crystal & symmetry & system & theory & result & experimental value \\
\hline
hcp Pd & - & - & DFT (r2SCAN) & volume 15.1 Å³ per atom & Pd (Fm-3m): volume 14.71 Å³/atom (diffraction) \\
BiTe & Fm-3m & +0.5% biaxial strain in the (110) plane & GFN1-xTB (tight binding) & lowest optical phonon at the zone centre (negative if imaginary) 156.4 cm⁻¹ & - \\
TiHf3S8 & - & two-dimensional crystal, +1% biaxial strain in its plane & MACE-MPA-0+D3(BJ) (machine-learned potential) & lowest optical phonon at the zone centre (negative if imaginary) 34.84 cm⁻¹ & - \\
tetragonal WSi2 & I4/mmm & - & PET-MAD-S 1.6 (machine-learned potential) & volume 13.3 Å³ per atom & volume 13.48 Å³/atom (diffraction) \\
AlAs & P63mc & on the lattice of AlP & DFT (LDA) & calculated band gap 1.66 eV & unstrained AlAs (F-43m): band gap 2.16 eV (298 K) \\
TiNbGe2 & Pmm2 & - & RPBE & density of states within about 0.2 eV of the Fermi level 0.519 states/eV per atom; mean Fermi velocity 5.181 10⁵ m/s & - \\
Al & - & - & PBE+D3(BJ) & volume 15.8 Å³ per atom & volume 16.60 Å³/atom (diffraction) \\
BaSr2Sn3O9 & P4/mmm & +1.6% uniaxial strain along [110] & DFT (r2SCAN) & energy relative to the unstrained cell 2.507 meV/atom; uniaxial stress, positive in tension 3.903 GPa & - \\